First-principles data

formula	symmetry	system	functional	remark	result	observed
trigonal MgZn2O3	P3m1	under biaxial strain of -1.2% in the (0001) plane	PET-MAD-S 1.6 (machine-learned potential)	-	average volume per atom 11.7 Å³ per atom	-
SnSe	-	sheet	PBEsol	doubtful	IP 4.13 eV	-
rhombohedral Ti2CH	R-3m	-	PBEsol	-	enthalpy of formation -0.78 eV per atom	-
rhombohedral TiYSc2O6	R32	at a pressure of 10 GPa	mBJ	-	largest on-site spin moment 0.923 μB	-
rhombohedral W3Nb4	R-3m	constrained to the W3Mo4 lattice	AM05	-	electronic density of states near the Fermi level (within about 0.2 eV) 0.915 states/eV per atom	-
rhombohedral CaCdF4	R-3m	under biaxial strain of +0.75% in the (10-10) plane	PBE	-	lattice parameter c 19.27 Å; theoretical density 4.517 g/cm^3; nearest-neighbor distance averaged over all atoms 2.368 Å; smallest first-neighbour distance of fluorine 2.366 Å; maximum first-shell F–neighbour separation r_max 2.405 Å; strain component in the direction normal to (10-10) -0.810 %	-
monoclinic ordered MoSe0.75S1.25	Cm	under biaxial strain of -1.2% in the (100) plane	r2SCAN+D3(BJ)	-	lattice parameter a 25.94 Å; lattice constant b 3.179 Å; lattice parameter c 5.499 Å; theoretical density 5.842 g/cm^3; nearest-neighbor distance averaged over all atoms 2.421 Å; smallest first-neighbour distance of molybdenum 2.384 Å	-
β-SiBr4	-	[001] axis strained uniaxially by -1.5%	rev-vdW-DF2	doubtful	reciprocal of the direction-averaged inverse hole effective mass 3.208 m0	-
monoclinic Ti3VNi2Al6	P2/m	-	PET-OMat-S (machine-learned potential)	-	average volume per atom 14.5 Å³ per atom	-
tetragonal YSc2InN4	I-4m2	under biaxial strain of -1% in the (001) plane	PBE	-	wavenumber of the lowest-lying optical phonon at the Brillouin zone centre (negative if imaginary) 131.9 cm⁻¹	-
SnSSe	P3m1	P3m1 order with 40% unlike pairs	rev-vdW-DF2	-	average volume per atom 24.6 Å³ per atom	-
beta′-AgZn	-	-	r2SCAN+D3(BJ)	-	average volume per atom 15.2 Å³ per atom	volume = 15.72 Å³/atom (diffraction)
SnSi4Ge5	Cm	+1.5% uniaxial strain along [010], other dimensions held	PBEsol	-	nearest-neighbor distance averaged over all atoms 2.421 Å; smallest first-neighbour distance of tin 2.593 Å; maximum first-shell Sn–neighbour separation r_max 2.630 Å	-
trigonal Al3As2Bi	P3m1	-	PBE	-	enthalpy of formation -0.24 eV per atom	-
orthorhombic Sc2GaN3	Immm	-	MACE-MPA-0 (machine-learned potential)	-	average volume per atom 10.9 Å³ per atom	-
monoclinic ordered In0.75Al0.25P0.25As0.75	Pm	-	PBE	-	average volume per atom 27.4 Å³ per atom	-